Calculated properties

WTe2, sheet, -0.8% biaxial strain in its plane; DFT (PBEsol) (remark: without LO-TO splitting); highest Γ-point phonon frequency: 248 1/cm
Ti2Cl3I3 (Pm); RPBE; maximum local spin moment: 0.000 μ_B
α-Sn; GFN1-xTB (tight binding); average volume per atom: 34 Å³/atom [observed: volume 34.19 Å³/atom (diffraction)]
Sb2SeTe2, sheet, +1.5% biaxial strain in its plane; PET-OMat-S (machine-learned potential) (remark: without LO-TO splitting); highest Γ-point phonon frequency: 166 1/cm
GeHf$_2$O$_6$ (C2); r²SCAN0; calculated band gap: 6.8 eV
Hf$_3$ZrCN$_3$ (Pmm2), (001) biaxial strain, ε = -3%; PW91; DOS near E$_F$ (about ±0.2 eV): 0.263 states/eV per atom
Y$_2$Si$_2$O$_7$ (P2$_1$/m), -2% [100] uniaxial strain; DFT (PBE); calculated band gap: 5.5 eV
Sr$_2$HfZrO$_6$ (P4/mmm), at 5 GPa; DFT (PBEsol); average electron effective mass: 0.47 m_0